{"compound": "GaAlY6CN", "space_group": "F-43m", "method": "PBEsol", "heat of formation [eV atom⁻¹]": -0.8}
{"compound": "Ga5HfZr2", "space_group": "I4mm", "method": "r2SCAN", "heat of formation [eV atom⁻¹]": -0.5}
{"compound": "CuPt2Nb", "space_group": "P4/mmm", "method": "LDA", "remark": "doubtful: it includes the strain energy of another functional's geometry", "heat of formation [eV atom⁻¹]": -0.3}
{"compound": "β-bismuth tetratitanate", "system": "-1% biaxial strain in the (001) plane", "method": "r2SCAN", "frequency of the lowest Γ-point optical mode (negative values denote imaginary frequencies) [cm⁻¹]": -43.17}
{"compound": "AuNa2KSe2", "space_group": "Pnnm", "method": "HSE06", "calculated bandgap energy [eV]": 3.2}
{"compound": "Pt3Ta2", "space_group": "I4/mmm", "method": "AM05", "density of electronic states g(E) within roughly 0.2 eV on either side of the Fermi level [states/eV per atom]": 0.892}
{"compound": "SnNb2Se6", "space_group": "P-3m1", "method": "r2SCAN+D3(BJ)", "mass density [g cm⁻³]": 6.145, "average distance from each atom to its closest neighbor [Å]": 2.633, "lattice constant a [Å]": 3.612, "c-axis lattice parameter [Å]": 18.61, "mean distance between the niobium site and the 6 closest atoms [Å]": 2.622}
{"compound": "ordered Cs0.5Rb0.5MgCl3", "space_group": "Fm-3m", "method": "AK13", "remark": "doubtful", "hole conductivity effective mass (directional harmonic mean) [m_e]": 1.901}
{"compound": "MoVTi2N2", "space_group": "Imm2", "system": "-3% uniaxial strain along [001], other dimensions held", "method": "optPBE-vdW", "density of electronic states g(E) within roughly 0.2 eV on either side of the Fermi level [states/eV per atom]": 0.763, "ΔE vs. the undeformed cell [meV per atom]": 8.543, "longitudinal stress in uniaxial tension (+) or compression (−) [GPa]": -7.405}
{"compound": "Bi4Y4Gd3La", "space_group": "C2/m", "method": "HSE06", "heat of formation [eV atom⁻¹]": -0.8}
{"compound": "HfTi2C", "space_group": "P63/mmc", "method": "r2SCAN", "resistivity ρ at 300 K [μΩ·cm]": 41}
{"compound": "A15 V3Si", "space_group": "Pm-3n", "system": "+1.6% uniaxial strain along [111]", "measured": "unstrained V3Si (Pm-3n): volume 13.30 Å³/atom (diffraction)", "method": "MACE-MPA-0 (machine-learned potential)", "volume per atom [Å³/atom]": 13}
{"compound": "SnPbS2", "space_group": "Pmc21", "method": "rVV10", "heat of formation [eV atom⁻¹]": -0.6}
{"compound": "δ-Al3Pd2", "system": "+2% biaxial strain in the (11-20) plane", "method": "EAM (force field)", "frequency of the lowest Γ-point optical mode (negative values denote imaginary frequencies) [cm⁻¹]": 93.96}
{"compound": "AuTi2C", "space_group": "R-3m", "method": "r2SCAN+SOC", "heat of formation [eV atom⁻¹]": -0.8}
{"compound": "hcp rhodium metal", "system": "at 8 GPa", "measured": "Rh (Fm-3m) at ambient pressure: resistivity 4.5 μΩ cm (electrical conductivity), electron–phonon coupling constant 0.27 (empirical, from tunnelling, Tc and specific heat); Rh (phase not stated) at ambient pressure: resistivity 4.3 μΩ cm (293 K, soft)", "method": "r2SCAN", "ρ_ab (phonon-limited, 300 K) [μΩ·cm]": 9.459, "phonon-limited electrical resistivity ρ_c at 300 K [μΩ·cm]": 6.273, "electron-phonon coupling parameter": 0.506, "conduction-electron mean free path at 300 K [nm]": 5.336}
{"compound": "SnCuPd2", "space_group": "P4/mmm", "method": "HISS+SOC", "calculated bandgap energy [eV]": 0.0}
{"compound": "Cu2Sb-type MnAlGe", "space_group": "P4/nmm", "system": "+2% biaxial strain in the (110) plane, other dimensions held", "measured": "unstrained MnAlGe (Cu2Sb type, P4/nmm): ordered moment 1.7 μB (for Mn, M(I) site)", "method": "HSE06", "density of electronic states g(E) within roughly 0.2 eV on either side of the Fermi level [states/eV per atom]": 0.249, "spin polarization ratio near the Fermi energy [%]": -1.54, "largest local spin magnetic moment μ_spin [μ_B]": 3.942}
{"compound": "NiAs-type SnPt", "system": "-0.8% biaxial strain in the (11-20) plane", "method": "PET-OMAD-S (machine-learned potential)", "remark": "without LO-TO splitting", "ω_max(Γ) [cm⁻¹]": 196}
{"compound": "TaZr3C2N2", "space_group": "R-3m", "system": "-3% biaxial strain in the (0001) plane", "method": "HSE06", "calculated bandgap energy [eV]": 0.0}
{"compound": "Ge3Si5", "space_group": "R3m", "system": "-1.6% uniaxial strain along [0001]", "method": "HSE12s", "calculated lowest direct bandgap [eV]": 1.364, "ΔE vs. the undeformed cell [meV per atom]": 3.155, "longitudinal stress in uniaxial tension (+) or compression (−) [GPa]": -3.010}
{"compound": "GaSiO3", "space_group": "P-31m", "method": "SevenNet-0 (machine-learned potential)", "volume per atom [Å³/atom]": 12}
{"compound": "SnPd2Au", "space_group": "P3m1", "system": "on the lattice of AuAg2Sn", "method": "r2SCAN", "basal-plane ρλ [10⁻¹⁶ Ω m²]": 10.16, "ρ × λ parallel to the c axis [10⁻¹⁶ Ω m²]": 19.33}
{"compound": "CdFrI2Cl", "space_group": "P4/mmm", "method": "LDA+SOC", "heat of formation [eV atom⁻¹]": -1.3}
{"compound": "CMn2", "space_group": "P-3m1", "system": "on the lattice of CV2", "method": "r2SCAN+SOC", "density of electronic states g(E) within roughly 0.2 eV on either side of the Fermi level [states/eV per atom]": 0.607, "largest local spin magnetic moment μ_spin [μ_B]": 2.882, "highest atom-resolved orbital moment m_L in absolute value [μ_B]": 0.002}
{"compound": "NiAuSb2", "space_group": "P-3m1", "method": "SevenNet-0 (machine-learned potential)", "Hill-averaged shear modulus G_H [GPa]": 18.43, "Young's modulus (Voigt–Reuss–Hill average) [GPa]": 51.72, "elastic tensor component C11 [GPa]": 116.0, "elastic tensor component C12 [GPa]": 77.49, "elastic tensor component C13 [GPa]": 74.17, "elastic tensor component C33 [GPa]": 120.1}
{"compound": "Sn2Ge2STe3", "space_group": "R3m", "method": "PET-OMat-S (machine-learned potential)", "bulk modulus B_0 [GPa]": 30}
{"compound": "ZrBaSi2O7", "space_group": "C2", "method": "r2SCAN+D3(BJ)", "remark": "doubtful", "hole conductivity effective mass (directional harmonic mean) [m_e]": 2.027}
{"compound": "CdPt2Ca2", "space_group": "C2/m", "method": "PET-OMAD-S (machine-learned potential)", "volume per atom [Å³/atom]": 22}
{"compound": "Pb3Mg2S3Se2", "space_group": "R-3m", "method": "r2SCAN", "calculated bandgap energy [eV]": 0.8}
{"compound": "FeKCsGeTe4", "space_group": "I222", "method": "LDA", "magnetic moment [Bohr magnetons per atom]": 0.5}
{"compound": "θ-manganese mononitride", "system": "+1.5% uniaxial strain along [110]", "method": "r2SCAN+rVV10", "magnetic moment [Bohr magnetons per atom]": 0.0}